We ran LDA on WNb2CrN4 [P-3m1, no. 164] (remark: not the ground state; doubtful: it includes the strain energy of another functional's geometry) and found that its ΔE_f is -1.08 eV atom⁻¹. When TiReGe [P-62m] (+1% uniaxial strain along [11-20]) is calculated with GGA-PBE, the strain energy is 1.150 meV atom⁻¹ and the uniaxial stress (+ tensile, − compressive) is 2.444 GPa. We ran MEAM (force field) on α-Ti [P6_3/mmc, no. 194] (+2.4% (0001) biaxial strain, out-of-plane dimension fixed) and found that its lowest zone-centre optic mode frequency (negative when imaginary) is 169.5 cm-1. When ScAlO3 [C2/m, no. 12] (-1.5% isotropic strain within the (001) plane) is calculated with GGA-PBE, the lattice parameter a is 10.86 Å, the b-axis lattice constant is 2.980 Å, the cell parameter along the c axis is 6.671 Å, the density is 3.809 g/cm3, the average nearest-neighbor distance is 1.918 Å and the minimum distance from Al to its nearest neighbors is 1.799 Å. Experiment gives unstrained ScAlO3 (perovskite, Pnma) a density of 4.28 g/cm³. We ran LDA on SiPN3 [Amm2] and found that its direction-averaged hole mass m_h (harmonic mean) is 0.711 m_0. We ran HSE06@PBE on Sr2HfSnO6 [I4/m] (+2% uniaxial strain along [110]) and found that its theoretical E_gap is 6.18 eV. We ran r²SCAN on MnFe2Al [I4/mmm, no. 139] (at a pressure of 6 GPa) and found that its net magnetic moment μ is 0.00 μ_B/atom. Experimentally, MnFe2Al (Fm-3m) at ambient pressure has a saturation moment per atom of 0.3425 μB (2 K, spontaneous magnetization). When Pt2ZnSn [F-43m, no. 216] is calculated with r²SCAN, the density of states within about 0.2 eV of the Fermi energy is 0.456 states/eV per atom and the mean carrier speed at the Fermi energy is 7.457 10⁵ m/s. We ran GGA-PBEsol on ZrTaIrZn [P4mm, no. 99] and found that its ΔE_f is -0.32 eV atom⁻¹. We ran r²SCAN on ordered Zr0.75Hf0.25O2 [P4/mmm, no. 123] and found that its lattice parameter a is 3.593 Å, its cell parameter along the c axis is 10.16 Å, its density is 7.342 g/cm3, its average nearest-neighbor distance is 2.199 Å, its minimum distance from Hf to its nearest neighbors is 2.194 Å and its largest Hf–ligand distance in the first coordination shell is 2.194 Å. We ran GGA-PBE on In2AlP3 [I-4m2, no. 119] and found that its lowest zone-centre optic mode frequency (negative when imaginary) is 63.31 cm-1. We ran GGA-PBEsol on GeSiN2O [Cm, no. 8] (+2% isotropic strain within the (001) plane) and found that its effective mass of electrons is 0.45 m_0. We ran MACE-MPA-0 (machine-learned potential) on HfTi3Ge2Si6 [P2, no. 3] and found that its Voigt–Reuss–Hill shear modulus is 93.94 GPa and its isotropic Young's modulus in the Voigt–Reuss–Hill (VRH) scheme is 232.9 GPa. We ran vdW-DF-cx on Ta3AlC2 MAX phase (ε_[0001] = -2.25%, uniaxial) and found that its density of states within about 0.4 eV of the Fermi energy is 0.220 states/eV per atom. We ran LDA on Sc2GaAl2N5 [R3m, no. 160] and found that its direction-averaged hole mass m_h (harmonic mean) is 0.739 m_0. We ran GGA-PBE on Mg3N2O8 [P2_1/c, no. 14] and found that its effective mass of electrons is 0.51 m_0.